Simulation summary

We ran DFT (LDA) on Hf3ZrC3O (Pmmm) and found that its electronic density of states near the Fermi level (within about 0.2 eV) is 0.200 states/eV per atom.

When Bi2Mn3Zr3 (No. 155) (spins ferromagnetic) is calculated with DFT-r2SCAN (remark: doubtful: it includes the strain energy of another functional's geometry), the ΔE_f is 0.0 eV atom⁻¹.

We ran r2SCAN+D3(BJ) on TaMo3S8 (Pmm2) (-2.4% uniaxial strain along [001], other dimensions held) and found that its mean NN distance is 2.396 Å, its shortest center-to-vertex distance in the Ta coordination polyhedron is 2.425 Å and its longest center-to-vertex distance in the Ta coordination polyhedron is 2.426 Å.

When RbAuO2 (Cmcm) (+0.8% biaxial strain in the (001) plane) is calculated with revPBE, the volume is 25 Å3/atom. As measured, unstrained RbAuO2 (Cmcm) has a volume of 20.89 Å³/atom (diffraction).